Q: What does DFT (r2SCAN) give for a (1 1 0) slab of Nb4FeP (P4/mcc, no. 124) (top layer Nb, then FeP)?
A: The work function is 3.83 eV.

Task: estimate the DFT (r2SCAN) result for a (0 0 1) slab of LaPt2Si2 (P4/nmm, no. 129) (top layer a half layer of La, then Pt).
Answer: work function 1.87 eV

Q: What does DFT (r2SCAN) give for a (1 0 0) slab of Bi6MgNb3O18 (P1, no. 1) (top layer O, then Bi, O and NbO2)?
A: The work function is 6.35 eV.

Task: estimate the DFT (r2SCAN) result for the (10-14) surface of NaNbS2 (P63/mmc) (ending in S over S and Na2Nb2).
Answer: work function 3.57 eV

Task: estimate the DFT (r2SCAN) result for a (1 1 0) slab of rock-salt ZrC (Fm-3m, no. 225) (top layer ZrC, then ZrC).
Answer: work function 3.36 eV
Experimentally, ZrC (Fm-3m) has a work function of 3.8 eV.

Q: What does r²SCAN+rVV10 give for a (1 0 1) slab of Ag2MnAlSe4 (I-4, no. 82) (top layer a half layer of Ag, then Se)?
A: The work function is 5.83 eV.

Q: What does DFT (r2SCAN) give for a (1 1 1) slab of B2 FeSi (top layer a half layer of Fe, then Si)?
A: The work function is 4.52 eV.

Q: What does DFT (r2SCAN) give for a (1 0 0) slab of LaCoZn2 (Cmcm, no. 63) (top layer LaCoZn2, then LaCoZn2)?
A: The work function is 3.37 eV.

Task: estimate the r²SCAN+rVV10 result for a (10-11) slab of La8Bi4SbTe3 (R-3m, no. 166) (top layer a half layer of Bi2Te2, then 4 La).
Answer: work function 4.27 eV

Q: What does DFT (r2SCAN) give for a (1 0 0) slab of ordered CoGa0.5Al0.5 (P4/mmm, no. 123) (top layer CoGa, then CoAl)?
A: The work function is 4.98 eV.

Task: estimate the DFT (r2SCAN) result for the (100) surface of HfNiCuIn (F-43m) (ending in half a plane of NiCu over HfIn).
Answer: work function 4.35 eV

Q: What does DFT (r2SCAN) give for a (1 0 3) slab of Sc2CoAl4Ge2 (I4/mmm, no. 139) (top layer Sc, then Al)?
A: The work function is 3.32 eV.

Q: What does DFT (r2SCAN) give for a (1 0 0) slab of MnCo3Ga4 (P4/mmm, no. 123) (top layer a half layer of Ga, then MnCo3)?
A: The work function is 4.43 eV.

Q: What does DFT (r2SCAN) give for a (1 0 0) slab of B2 YIn (top layer Y, then In)?
A: The work function is 3.36 eV.

Q: What does DFT (r2SCAN) give for a (1 0 0) slab of C15 TaCo2 (Fd-3m, no. 227) (top layer Ta, then 2 Co)?
A: The work function is 4.05 eV.

Task: estimate the DFT (r2SCAN) result for a (0 1 0) slab of LaNi4Si (Cmmm, no. 65) (top layer LaSi, then Ni).
Answer: work function 2.77 eV

Task: estimate the DFT (r2SCAN) result for a (11-20) slab of Sc3IrGa3Ge2 (P-62m, no. 189) (top layer 2 Ga, then IrGe2).
Answer: work function 4.54 eV

Q: What does DFT (r2SCAN) give for the (10-10) surface of UPdGa (P-62m) (ending in half a plane of Ga over UPdGa)?
A: The work function is 3.66 eV.

Task: estimate the DFT (r2SCAN) result for a (0 0 1) slab of Y5Pd4Si6 (Immm, no. 71) (top layer Y, then 2 Pd).
Answer: work function 3.16 eV

Task: estimate the DFT (r2SCAN) result for a (1 1 0) slab of CoPd2Se2 (Ibam, no. 72) (top layer Se, then Pd).
Answer: work function 5.03 eV

Task: estimate the DFT (r2SCAN) result for the (100) surface of Er5Mg24 (I-43m) (ending in 2 Mg over 2 Er).
Answer: work function 3.53 eV

Task: estimate the DFT (r2SCAN) result for a (1 1 0) slab of MgRu2Ga2 (P4/mbm, no. 127) (top layer Ru, then Ga).
Answer: work function 3.99 eV

Task: estimate the DFT (r2SCAN) result for a (0 1 1) slab of BiMn(AsO4)2 (Imm2, no. 44) (top layer Bi, then 2 O).
Answer: work function 5.79 eV

Task: estimate the DFT (r2SCAN) result for a (0 1 1) slab of ScVPt2Sn2 (Pmn2_1, no. 31) (top layer Sn, then ScPtSn).
Answer: work function 4.05 eV

Task: estimate the DFT (r2SCAN) result for a (1 0 0) slab of Sc2Mg2PdPt2Zn (P-4m2, no. 115) (top layer ScMgPdPt, then ScMgPtZn).
Answer: work function 3.88 eV

Task: estimate the DFT (r2SCAN) result for a (0001) slab of Sc4PdAgZn2 (R-3m, no. 166) (top layer a half layer of Ag, then Sc).
Answer: work function 3.20 eV

Q: What does DFT (r2SCAN) give for a (0 1 0) slab of Y4Co2InGe4 (C2/m, no. 12) (top layer Y4Co2InGe4, then Y4Co2InGe4)?
A: The work function is 3.95 eV.

Task: estimate the DFT (r2SCAN) result for the (110) surface of Zr2Ir (I4/mcm) (ending in half a plane of Zr over Zr).
Answer: work function 3.39 eV

Q: What does DFT (r2SCAN) give for a (0 1 0) slab of Co3Al2B2 (Cmmm, no. 65) (top layer Co, then B)?
A: The work function is 4.92 eV.

Q: What does r²SCAN+rVV10 give for a (0001) slab of 4H-NbSe2 (P-6m2, no. 187) (top layer Se, then Nb, Se, Se, Nb, Se and Se)?
A: The work function is 5.64 eV.
When NbSe2 (P63/mmc) is measured, the work function is 5.9 eV.

Q: What does DFT (r2SCAN) give for a (1 1 0) slab of LaCu13 (Fm-3c, no. 226) (top layer LaCu, then Cu)?
A: The work function is 3.26 eV.

Q: What does DFT (r2SCAN) give for a (0 1 0) slab of Y3Ir2Ge3 (Cmcm, no. 63) (top layer 2 Y, then 2 Ge)?
A: The work function is 2.99 eV.